Simulation summary

r²SCAN gives Pd₂BiTe (palladium bismuth telluride) [#187] a cell volume per atom of 22.2 Å³/atom. r²SCAN predicts that RbLiO (rubidium lithium oxide) [#62] has a cell volume per atom of 16.9 Å³/atom. As measured, RbLiO (Pnma) has a volume of 17.11 Å³/atom (diffraction). r2SCAN+rVV10 gives W₅Cu₆S₁₀Br₆ [#8] a cell volume per atom of 20.7 Å³/atom. r²SCAN predicts that KSO₂Cl [#4] has a cell volume per atom of 23.1 Å³/atom. r2SCAN+D4 predicts that Li₂ZrC₃N₆ [#167] has a cell volume per atom of 11.4 Å³/atom. r²SCAN predicts that Lu₂PS [#141] has a cell volume per atom of 20.2 Å³/atom. r²SCAN predicts that Tc₂OsC (technetium osmium carbide) [#164] has a cell volume per atom of 11.9 Å³/atom. r²SCAN predicts that ZnCd₂Si₂O₇ [#113] has a cell volume per atom of 12.4 Å³/atom. r²SCAN predicts that Mg₂IrH₆ (magnesium iridium hydride) [#225] has a cell volume per atom of 8.1 Å³/atom. r2SCAN+rVV10 gives Ti2CO [R-3m] a cell volume per atom of 10.0 Å³/atom. r2SCAN+rVV10 gives potassium tetrabromozincate [#4] a cell volume per atom of 32.0 Å³/atom. In experiments on K2ZnBr4 (P21), the volume is 32.63 Å³/atom (144 K, diffraction). r2SCANh predicts that Zn4Al4Mo3O16 [P63mc] has a cell volume per atom of 10.1 Å³/atom. r²SCAN gives Na₃Ga₅S₆ (sodium gallium sulfide) [#12] a cell volume per atom of 21.5 Å³/atom. r2SCAN+rVV10 predicts that nickel ditelluride [#15] has a cell volume per atom of 28.6 Å³/atom. As measured, NiTe2 (P-3m1) has a volume of 22.94 Å³/atom (diffraction). r2SCAN+D4 predicts that yttrium oxyfluoride [#164] has a cell volume per atom of 13.8 Å³/atom. Experiment gives YOF (R-3m) a volume of 13.10 Å³/atom (diffraction). r²SCAN predicts that Ni3RuAl4 [Im-3m] has a cell volume per atom of 12.2 Å³/atom.